Computed values

PET-OMat-S (machine-learned potential) gives LaAu2 (P6/mmm) a cell volume per atom of 24.5 Å³/atom.
PBEsol gives Mg3SSe2 (P-3m1) a cell volume per atom of 19.2 Å³/atom.
PBEsol predicts that CsRbSiBrI5 (Imm2) has a cell volume per atom of 38.6 Å³/atom.
PET-OMat-S (machine-learned potential) predicts that bismuth orthovanadate (Cmmm) has a cell volume per atom of 13.3 Å³/atom. Measurements on BiVO4 (Pbcn) find a volume of 13.51 Å³/atom (diffraction).
LDA gives CsAgF2 (R-3m) a cell volume per atom of 17.7 Å³/atom.
PBE+D3 predicts that α-stannous oxide (P4/nmm) (+2.4% (001) biaxial strain) has a cell volume per atom of 19.0 Å³/atom. Experiment gives unstrained SnO (P4/nmm) a volume of 17.46 Å³/atom (diffraction).
PET-OMat-S (machine-learned potential) predicts that half-Heusler HfPtGe has a cell volume per atom of 19.6 Å³/atom.
PBE predicts that B2 ScAg (Pm-3m) has a cell volume per atom of 20.3 Å³/atom. As measured, it has a volume of 19.86 Å³/atom (diffraction).
PBE predicts that KNbSe3 (R3m) (at p = 1.5 GPa) has a cell volume per atom of 27.1 Å³/atom.
LDA gives NiCu5 (C2/m) (+2% (001) biaxial strain) a cell volume per atom of 11.0 Å³/atom.
PBEsol predicts that ZnPtP2 (R3m) has a cell volume per atom of 19.0 Å³/atom.
PET-OMAD-S (machine-learned potential) gives Mg2Cd3ZnTe6 (C222) (-0.5% uniaxial strain parallel to [100]) a cell volume per atom of 32.8 Å³/atom.
PBEsol gives Sn3SiO8 (R-3) a cell volume per atom of 10.5 Å³/atom.
SevenNet-0 (machine-learned potential) predicts that HfTi3O8 (P2/m) (-1.5% (001) biaxial strain) has a cell volume per atom of 11.1 Å³/atom.
PBEsol predicts that In2AlN3 (Cmc21) has a cell volume per atom of 13.5 Å³/atom.
LDA gives SnGeS3Se (P1) a cell volume per atom of 24.4 Å³/atom.
PBE predicts that PbGe3 (P-4m2) has a cell volume per atom of 28.5 Å³/atom.
PBEsol predicts that HfMn3Fe3SiGe5 (P2) (-0.8% (100) biaxial strain) has a cell volume per atom of 12.9 Å³/atom.
r2SCAN+D3(BJ) predicts that SnSi3C4 (Pmm2) has a cell volume per atom of 11.5 Å³/atom.
vdW-DF-cx predicts that WSnTe4 (P-6m2) has a cell volume per atom of 27.6 Å³/atom.
SevenNet-0+D3(BJ) (machine-learned potential) predicts that AlInGa2O6 (P-3m1) has a cell volume per atom of 10.8 Å³/atom.
PBE+D3(BJ) gives 2H-tin(IV) sulfide (-0.8% (0001) biaxial strain) a cell volume per atom of 22.4 Å³/atom.
MACE-MPA-0 (machine-learned potential) gives β-titanium a cell volume per atom of 17.0 Å³/atom. As measured, Ti (Im-3m) has a volume of 17.68 Å³/atom (298 K, diffraction).
PET-OMat-S (machine-learned potential) gives Hg2ZnSeTe2 (Imm2) a cell volume per atom of 32.2 Å³/atom.